{"compound": "divanadium pentoxide (V2O5)", "space_group": "I41", "system": "non-spin-polarized", "method": "r2SCAN+U", "ΔEf [eV atom⁻¹]": -2.2, "experiment": "V2O5 (Pmmn): formation enthalpy = -373 kcal/mol (298 K)"}
{"compound": "GdPd2O4", "space_group": "I41/a", "method": "r²SCAN", "ΔEf [eV atom⁻¹]": -1.8}
{"compound": "ScNiAl2", "space_group": "Cmcm", "method": "PBE", "ΔEf [eV atom⁻¹]": -0.7}
{"compound": "SrNdCrO4", "space_group": "I4mm", "method": "r2SCAN+U", "ΔEf [eV atom⁻¹]": -3.1}
{"compound": "lanthanum tantalum oxynitride (LaTaON2)", "space_group": "Ima2", "method": "r2SCAN+D4", "ΔEf [eV atom⁻¹]": -2.3}
{"compound": "GdRhF6", "space_group": "R-3", "method": "r2SCAN+rVV10", "ΔEf [eV atom⁻¹]": -3.0}
{"compound": "BaBr6", "space_group": "C2/c", "method": "r²SCAN", "ΔEf [eV atom⁻¹]": -1.1}
{"compound": "Ni7B8", "space_group": "Immm", "method": "PBE", "ΔEf [eV atom⁻¹]": -0.2}
{"compound": "Pb2VO3F2", "space_group": "I4mm", "method": "r2SCAN+rVV10", "ΔEf [eV atom⁻¹]": -2.2}
{"compound": "CsAs2F7", "space_group": "C2/m", "method": "r²SCAN", "ΔEf [eV atom⁻¹]": -2.5}
{"compound": "LaRh2P2", "space_group": "P4/nmm", "method": "r²SCAN", "ΔEf [eV atom⁻¹]": -1.2}
{"compound": "lutetium oxide chloride (LuOCl)", "space_group": "R-3m", "method": "PBE", "ΔEf [eV atom⁻¹]": -3.0, "experiment": "formation enthalpy = -976.9 kJ/mol, or -3.375 eV/atom (powder, average of published experimental values)"}